Computed values

We ran r2SCAN on Cu3Sn (P63/mmc) (+3% uniaxial strain along [1-100]) (remark: doubtful: the k-mesh, or the interpolation on it, may be too coarse; without LO-TO splitting) and found that its maximum zone-center phonon frequency (no LO-TO splitting) is 224 cm-1.
We ran RPBE on wurtzite gallium nitride and found that its second-order elastic constant C33 is 314.9 GPa, its second-order elastic constant C44 is 79.88 GPa, its νH is 0.242, its empirical-model Hv is 14.24 GPa, its aggregate compressional wave velocity VP is 6.969 km s⁻¹ and its speed of sound (shear waves, polycrystal) is 4.065 km s⁻¹. As measured, it has a C33 of 398 GPa (wurtzite, single crystal, bulk), a C44 of 103 GPa (wurtzite), a Poisson's ratio of 0.23 (biaxial strain, survey of literature data, x-ray lattice strain), a Vickers hardness of 12 GPa, a longitudinal speed of sound of 8 km/s (wurtzite) and a transverse speed of sound of 4.44 km/s (from the single-crystal elastic constants).
We ran PBE on Cr3Ge (Pm-3m) (-2.25% biaxial strain in the (111) plane, other dimensions held) and found that its density of electronic states g(E) within roughly 0.2 eV on either side of the Fermi level is 1.298 states/eV per atom, its mean Fermi speed is 2.444 10⁵ m/s, its energy relative to the unstrained structure is 19.16 meV per atom and its ⟨σ∥⟩ (tension positive) is -12.21 GPa.
We ran PET-OMat-S (machine-learned potential) on FeCoGeSi (P21) and found that its bulk modulus is 176 GPa.
When a freestanding sheet of W2S3Se (on the lattice of Ti2S3Se) is calculated with HSE06, the calculated minimum direct band gap is 1.751 eV.
We ran PBE on CrNbO4 (chromium niobate) (Cmmm) (+2.25% uniaxial strain along [010]) and found that its lattice constant a is 6.518 Å, its b-axis lattice constant is 6.779 Å, its c-axis lattice parameter is 3.035 Å, its crystal density is 5.173 g cm⁻³, its mean NN distance is 1.993 Å and its d_min(Nb–first shell) is 1.989 Å.
We ran Stillinger-Weber (force field) on CdHgS2 (R3m) (+1% uniaxial strain along [11-20]) and found that its energy relative to the unstrained structure is 0.680 meV per atom and its uniaxial stress (tension positive) is 0.865 GPa.
We ran LDA on Ga3AlO6 (R3) (-3% biaxial strain in the (0001) plane) and found that its me* is 0.28 m_e.